Simulation summary

According to PET-OMat-S (machine-learned potential), TaWZr2C4 (Pmm2) has an average volume per atom of 12 Å^3/atom.
According to DFT-PBEsol, Sr2YScAg2Se6 (Cm) has an average volume per atom of 24 Å^3/atom.
At the HSE06+D3 level, InSiS3 (P-31m) shows an average volume per atom of 22 Å^3/atom.
At the HSEsol level, Ag2CdGeSe3Te (No. 8) (biaxially strained by +1.6% in the (010) plane) shows an average volume per atom of 27 Å^3/atom.
At the PET-OMat-S (machine-learned potential) level, double perovskite strontium aluminum tantalate shows an average volume per atom of 12 Å^3/atom.
According to DFT-PBEsol, ordered Cd0.5Zn0.5In2O4 (No. 216) has an average volume per atom of 13 Å^3/atom.
At the WC level, In2Ga3AlAs6 (No. 115) shows an average volume per atom of 25 Å^3/atom.
Experimentally, PdCu3 (Pm-3m) at ambient pressure has a volume of 12.56 Å³/atom (diffraction). According to rSCAN, Cu3Au-type PdCu3 (under 4.5 GPa) has an average volume per atom of 12 Å^3/atom.